PBE+D3(BJ) run on monoclinic WTa2S6 [#8], (001) in-plane biaxial strain of +0.75% finished: volume = 18.4 Å³ per atom
DFT-PBE run on trigonal Cu5CdO6 [#156] finished: volume = 12.5 Å³ per atom
DFT-PBEsol run on 4H-carborundum [#186], [0001] axis strained uniaxially by -0.5% finished: volume = 10.3 Å³ per atom; vs lab value: unstrained SiC (R3m): volume = 10.33 Å³/atom (diffraction)
DFT (r2SCAN) run on Cd2SSe [P4/mmm] finished: volume = 21.8 Å³ per atom
DFT (r2SCAN) run on tetragonal SnGeSi14 [#111], [001] axis strained uniaxially by +3% finished: volume = 21.3 Å³ per atom
DFT (r2SCAN) run on tetragonal indium(II) telluride [#140] finished: volume = 33.3 Å³ per atom; vs lab value: InTe (Fm-3m): volume = 29.22 Å³/atom (diffraction)
Tersoff (force field) run on tetragonal SiGe [#119] finished: volume = 21.3 Å³ per atom
PET-OMat-S (machine-learned potential) run on ScTaC2 [P63/mmc], -1% biaxial strain in the (11-20) plane finished: volume = 11.7 Å³ per atom